{"compound": "Mg2HgZnS4", "space_group": "Cm, #8", "method": "GGA-PBEsol", "onset of strong absorption (10 per μm) [eV]": 2.657, "reflectance at 589 nm [%]": 21.75, "refractive index at 589 nm": 2.716, "extinction coefficient at 589 nm": 0.275, "refractive index at 193 nm": 2.165, "extinction coefficient at 193 nm": 1.642}
{"compound": "NaSc2NbO6", "space_group": "R3, #146", "method": "HSE", "onset of strong absorption (10 per μm) [eV]": 5.581, "reflectance at 589 nm [%]": 10.76, "refractive index at 589 nm": 1.976, "extinction coefficient at 589 nm": 0.000, "refractive index at 193 nm": 2.585, "extinction coefficient at 193 nm": 0.649}
{"compound": "Ga4AlP5", "space_group": "I-4m2", "system": "at 4.5 GPa", "method": "r²SCAN", "onset of strong absorption (10 per μm) [eV]": 3.360, "reflectance at 589 nm [%]": 28.25, "refractive index at 589 nm": 3.269, "extinction coefficient at 589 nm": 0.005, "extinction coefficient at 193 nm": 3.149}
{"compound": "Sr2HfPtO6", "space_group": "Fm-3m, #225", "method": "r²SCAN", "onset of strong absorption (10 per μm) [eV]": 4.122, "reflectance at 589 nm [%]": 16.09, "refractive index at 589 nm": 2.340, "extinction coefficient at 589 nm": 0.000, "refractive index at 193 nm": 2.466, "extinction coefficient at 193 nm": 1.258}
{"compound": "LaScOS2", "space_group": "P4/nmm, #129", "method": "revPBE0", "onset of strong absorption (10 per μm) [eV]": 3.988, "reflectance at 589 nm [%]": 17.73, "refractive index at 589 nm": 2.454, "extinction coefficient at 589 nm": 0.014, "refractive index at 193 nm": 2.394, "extinction coefficient at 193 nm": 1.162}
{"compound": "ordered Mg0.5Cd0.5Te", "space_group": "Amm2, #38", "system": "+1% uniaxial strain along [010]", "method": "GGA-PBEsol", "onset of strong absorption (10 per μm) [eV]": 2.458, "reflectance at 589 nm [%]": 27.36, "refractive index at 589 nm": 3.180, "extinction coefficient at 589 nm": 0.198, "refractive index at 193 nm": 1.136, "extinction coefficient at 193 nm": 2.425}
{"compound": "Pb2Sn2S3Te", "space_group": "Cm", "method": "OFR2", "onset of strong absorption (10 per μm) [eV]": 1.101, "reflectance at 589 nm [%]": 55.90, "refractive index at 589 nm": 5.317, "extinction coefficient at 589 nm": 2.885, "refractive index at 193 nm": 1.049, "extinction coefficient at 193 nm": 1.695}
{"compound": "Sc3FeO6", "space_group": "Cmc2_1, #36", "method": "r²SCAN", "remark": "not the ground state", "onset of strong absorption (10 per μm) [eV]": 3.417, "reflectance at 589 nm [%]": 16.07, "refractive index at 589 nm": 2.338, "extinction coefficient at 589 nm": 0.000, "refractive index at 193 nm": 2.574, "extinction coefficient at 193 nm": 0.991}
{"compound": "Al8N2AsP3Sb2", "space_group": "C2, #5", "method": "GGA-PBEsol", "onset of strong absorption (10 per μm) [eV]": 1.908, "reflectance at 589 nm [%]": 39.53, "refractive index at 589 nm": 4.214, "extinction coefficient at 589 nm": 0.830, "refractive index at 193 nm": 1.363, "extinction coefficient at 193 nm": 2.510}
{"compound": "SO2", "space_group": "P4_2/mbc, #135", "method": "Hartree-Fock", "onset of strong absorption (10 per μm) [eV]": 14.46, "reflectance at 589 nm [%]": 4.039, "refractive index at 589 nm": 1.503, "extinction coefficient at 589 nm": 0.000, "refractive index at 193 nm": 1.547, "extinction coefficient at 193 nm": 0.000, "lab value": "SO2 (Aea2): refractive index 1.48 (film, at 670 nm, 85 K, two-angle laser interferometry)"}
{"compound": "Li2TaBiO6", "space_group": "R3, #146", "system": "+4.5% shear strain between [0001] and [11-20]", "method": "HSE", "onset of strong absorption (10 per μm) [eV]": 3.543, "reflectance at 589 nm [%]": 15.73, "refractive index at 589 nm": 2.314, "extinction coefficient at 589 nm": 0.000, "refractive index at 193 nm": 2.672, "extinction coefficient at 193 nm": 0.534}
{"compound": "KSrAs", "space_group": "P4/nmm, #129", "method": "LAK", "onset of strong absorption (10 per μm) [eV]": 2.369, "reflectance at 589 nm [%]": 24.73, "refractive index at 589 nm": 2.956, "extinction coefficient at 589 nm": 0.242, "refractive index at 193 nm": 0.731, "extinction coefficient at 193 nm": 1.104}